alpha-dicalcium silicate hydrate (Ca2SiO3(OH)2): calculated and measured properties

Density
- calculated, DFT (r2SCAN): 2.74 g/cm³
- measured: 2.8 g/cm³ (α-dicalcium silicate hydrate, orthorhombic)
- measured: 2.721 g/cm³ (α-C2SH, X-ray density)

Volume
- calculated, DFT (r2SCAN): 11.52 Å³/atom
- measured: 11.61 Å³/atom (diffraction)